Crystal	Space group	Case	Method	Remark	Result	expt.
monoclinic InGa3AlNAs4	Cm	-	DFT (r2SCAN)	-	crystallographic density Dx 5.324 g cm⁻³; average nearest-neighbor distance 2.285 Å; cell parameter a 20.50 Å; cell length b 3.857 Å; c-axis lattice parameter 5.426 Å; angle between the a and c axes of the conventional cell 104.9 °	-
tetragonal NbSiO4	I-4m2	-	DFT (LDA)	-	calculated VBM–CBM gap 0.0 eV	-
orthorhombic LiCuVO4	Imma	-	PBE+U	-	net magnetic moment μ 0.1 Bohr magnetons per atom	saturation moment per atom = 0.1643 μB (single crystal, in a saturating field, along c, 1.3 K, pulsed-field magnetisation)
hexagonal La2PtCdGe2	P-6m2	-	DFT (PBEsol)	-	V/N 24 Å³ per atom	-
delafossite LuAgO2	R-3m	-	DFT (LDA)	-	V/N 15 Å³ per atom	-
tetragonal NbP	I4_1md	+3% biaxial strain parallel to (110)	hybrid DFT (HSE06)	doubtful: the step to a band edge, which was taken from another method's bands, may not hold here	calculated VBM–CBM gap 0.0 eV	unstrained NbP (I41md): band gap = 0 eV (a metal, no gap)
CoCuAl5	Cm	-	DFT (PBEsol)	-	V/N 14 Å³ per atom	-
La2FeHfS6	Fm-3m	-	DFT (PBEsol)	-	heat of formation -1.5 eV per atom	-
tetragonal ThPd4Al8	I4/mmm	-	DFT (PBEsol)	-	density of states within about 0.4 eV of the Fermi energy 0.343 states/eV per atom; G_VRH 74.71 GPa; modulus of elasticity (Hill average) 189.3 GPa; elastic stiffness constant C11 258.8 GPa; elastic stiffness constant C12 82.05 GPa; elastic stiffness constant C13 72.09 GPa	-
ScGaO3	C2/m	-	DFT (PBE)	doubtful	hole conductivity effective mass (directional harmonic mean) 1.390 mₑ	-
tetragonal Ba2S3	I4_1md	+4.5% strain applied along the [001] axis	GLLB-SC	doubtful	electron effective mass 0.66 mₑ	-
Ta3NbO10	Cm	+1.5% biaxial strain in the (100) plane	DFT (PBEsol)	-	E(ε) − E(0) 7.907 meV per atom; average in-plane stress (tensile positive) 6.253 GPa	-
monoclinic Cd2SeTe	Cm	-1% biaxial strain parallel to (001)	DFT (PBEsol)	doubtful: the gap is so narrow that the bands may be inverted	electron effective mass 0.05 mₑ	-
cubic NiO	Fm-3m	-1% biaxial strain parallel to (001)	DFT (PBEsol)	not the ground state	net magnetic moment μ 0.5 Bohr magnetons per atom	-
trigonal HfZrSnO6	P3m1	-	vdW-DF-cx	doubtful: it includes the strain energy of another functional's geometry	heat of formation -3.0 eV per atom	-
HfZr3S8	Amm2	-	SevenNet-l3i5 (machine-learned potential)	-	lowest zone-centre optic mode frequency (negative when imaginary) 46.40 1/cm	-